{"formula": "rhombohedral GaF3", "sg": "R-3c", "case": "at the r²SCAN equilibrium geometry", "xc": "DD-r2SCANH with spin-orbit coupling", "calculated VBM–CBM gap [eV]": 11.51, "expt.": "band gap = 9.8 eV"}
{"formula": "NbMn2 Laves phase", "xc": "r2SCAN meta-GGA", "cell parameter a [angstrom]": 5.028, "lattice constant c [angstrom]": 8.046, "expt.": "a = 4.891, c = 7.969 Å (MgZn2 type (C14))"}
{"formula": "hexagonal La2O3", "sg": "P-3m1", "xc": "r2SCANh, Reuss's bound, as under hydrostatic pressure", "bulk modulus B_0 [GPa]": 118, "expt.": "bulk modulus = 113 GPa (powder, high-pressure equation of state)"}
{"formula": "cubic Tl3TaS4", "sg": "I-43m", "xc": "PBE0", "cell parameter a [angstrom]": 7.797, "expt.": "a = 7.67 Å (diffraction)"}
{"formula": "tetragonal CsInCl3", "sg": "I4/m", "xc": "SCAN", "V/N [Å^3/atom]": 32.0}
{"formula": "GaAs", "xc": "r2SCANh", "V/N [Å^3/atom]": 22.6, "expt.": "volume = 22.59 Å³/atom (diffraction)"}
{"formula": "MgZn2-type GdRu2", "xc": "RPBE", "spin magnetic moment of Gd [μ_B]": 7.00, "spin magnetic moment of Ru [μ_B]": 0.20}
{"formula": "cubic InTe", "sg": "Fm-3m", "xc": "HSE06 hybrid DFT", "remark": "the same as its TO mode, since it is a metal in this method", "longitudinal optical phonon frequency at the Γ point [cm-1]": 79.3}
{"formula": "zircon-type GdVO4", "xc": "optB86b-vdW", "remark": "in its own antiferromagnetic order", "magnetic moment per atom [Bohr magnetons per atom]": 0.00}
{"formula": "AlB2-type TaB2", "xc": "r2SCAN+rVV10", "bulk modulus B_0 [GPa]": 321, "expt.": "bulk modulus = 336.3 GPa (AlB2-type hexagonal, powder, equation of state from high-pressure X-ray diffraction)"}
{"formula": "Ni2ZrAl", "sg": "Fm-3m", "xc": "LAK", "cell parameter a [angstrom]": 6.177, "expt.": "a = 6.12 Å"}
{"formula": "chalcostibite CuSbS2", "sg": "Pnma", "case": "on the r2SCAN+rVV10 structure", "xc": "r2SCAN0", "calculated minimum vertical gap between the valence and conduction bands [eV]": 2.49, "expt.": "smallest direct gap = 1.6 eV (300 K, optical absorption)"}
{"formula": "La4Ni3O10", "sg": "Cmce", "xc": "rVV10", "remark": "in its own antiferromagnetic order", "magnetic moment per atom [Bohr magnetons per atom]": 0.00}
{"formula": "Ta2AlC MAX phase", "sg": "P6_3/mmc", "xc": "revTPSS", "remark": "without LO-TO splitting", "highest phonon wavenumber at q = 0 (without LO–TO splitting) [cm-1]": 685}
{"formula": "Ni2TiIn", "sg": "Fm-3m", "xc": "optB88-vdW", "magnetic moment per atom [Bohr magnetons per atom]": 0.00}
{"formula": "double perovskite Ba2NiWO6", "xc": "vdW-DF-cx", "E_f [eV atom⁻¹]": -2.46}
{"formula": "orthorhombic Sb2S3", "xc": "revPBE+D3", "C33 [GPa]": 71.7, "C44 [GPa]": 40.1, "C66 [GPa]": 14.8}
{"formula": "cubic Nb3Sn", "xc": "PBE+D3", "bulk modulus B_0 [GPa]": 177, "expt.": "bulk modulus = 160 GPa (300 K)"}
{"formula": "cubic BaSnO3", "xc": "B3LYP", "cell parameter a [angstrom]": 4.168, "expt.": "a = 4.12 Å (perovskite)"}
{"formula": "cubic Gd3Ga5O12", "sg": "Ia-3d", "xc": "vdW-DF2", "remark": "in its own antiferromagnetic order", "magnetic moment per atom [Bohr magnetons per atom]": 0.00}
{"formula": "tetragonal Zn3As2", "sg": "P4_2/nmc", "xc": "vdW-DF3-opt2", "V/N [Å^3/atom]": 20.6, "expt.": "volume = 20.33 Å³/atom (diffraction)"}
{"formula": "spinel CdCr2O4", "xc": "revTPSS", "remark": "without LO-TO splitting", "highest phonon wavenumber at q = 0 (without LO–TO splitting) [cm-1]": 661, "expt.": "highest zone-centre phonon = 647 cm⁻¹ (cubic spinel, single crystal, 290 K, Raman scattering)"}
{"formula": "ZnSe", "xc": "optB88-vdW", "C33 [GPa]": 80.4, "C44 [GPa]": 36.8, "C66 [GPa]": 36.8, "expt.": "C44 = 41.2 GPa"}
{"formula": "orthorhombic CsDyZnTe3", "sg": "Cmcm", "xc": "optB86b-vdW", "cell parameter a [angstrom]": 4.374, "b [angstrom]": 16.689, "lattice constant c [angstrom]": 11.582, "expt.": "a = 4.384, b = 16.709, c = 11.619 Å (153 K, diffraction, on the paper's own axes)"}
{"formula": "2H-SnS2", "sg": "P-3m1", "xc": "revPBE+D3", "high-frequency relative permittivity": 8.63, "expt.": "electronic permittivity = 5.7 (along c)"}
{"formula": "monoclinic Pb2O3", "sg": "P2_1/c", "xc": "HSE06+D3", "calculated VBM–CBM gap [eV]": 2.13}
{"formula": "1T-TiTe2", "xc": "revTPSS", "magnetic moment per atom [Bohr magnetons per atom]": 0.00}
{"formula": "211 MAX phase V2AlC", "xc": "PET-MAD, Reuss's bound at 300 K, on a structure that the potential relaxed and DFT didn't", "bulk modulus B_0 [GPa]": 160, "expt.": "bulk modulus = 201 GPa (MAX phase)"}
{"formula": "CsLu7Se11", "sg": "Cmce", "xc": "rev-vdW-DF2", "V/N [Å^3/atom]": 28.1, "expt.": "volume = 28.19 Å³/atom (293 K, diffraction)"}
{"formula": "monoclinic AlCl3", "sg": "C2/m", "xc": "optB86b-vdW", "cell parameter a [angstrom]": 5.940, "b [angstrom]": 10.281, "lattice constant c [angstrom]": 6.122, "lattice angle β [°]": 108.45, "expt.": "a = 5.914, b = 10.234, c = 6.148 Å (diffraction structure refinement, on the paper's own axes)"}
{"formula": "vacancy-ordered double perovskite Rb2SnBr6", "xc": "rVV10", "V/N [Å^3/atom]": 33.8}
{"formula": "wolframite-type MgWO4", "sg": "P2/c", "xc": "PBE+U", "remark": "the highest polar mode's", "zone-centre transverse optical phonon frequency [cm-1]": 837}